Simulation summary

B3LYP gives Hg2MgZn3S6 in Cm (+6.75% shear strain between [001] and [010]) a calculated energy band gap of 2.04 eV.
r²SCAN gives K2HfH6 in P-62m (+0.5% biaxial strain in the (0001) plane) a calculated energy band gap of 4.24 eV.
r²SCAN gives RbIF6 in R-3 (cell parameters taken from CsIF6) a calculated energy band gap of 4.39 eV.
PBE0-1/3 gives Al6As5Sb in P3m1 ((0001)-plane biaxial strain: -1.5%) a calculated energy band gap of 2.03 eV.
rVV10 gives CoI3 (cobalt iodide) in R-3 (external pressure of 1.5 GPa) a calculated energy band gap of 0.53 eV.
HSE06 predicts that MgSnO3 in P21/m (-1.6% uniaxial strain along [010]) has a calculated energy band gap of 4.25 eV. Measurements on MgSnO3 (phase not stated) find an optical gap of 3.38 eV (film, direct allowed, spray-deposited from 1:1 Mg:Sn solution, annealed at 500 C, Tauc plot).
rMS-RPBEl gives germanium(IV) selenide (GeSe2) in I4/mcm a calculated energy band gap of 0.00 eV. Experimentally, GeSe2 (P21/c) has a band gap of 2.74 eV (at an unstated temperature).
r2SCAN+SOC predicts that ScTa3Ag4 intermetallic in I4mm has a calculated energy band gap of 0.00 eV.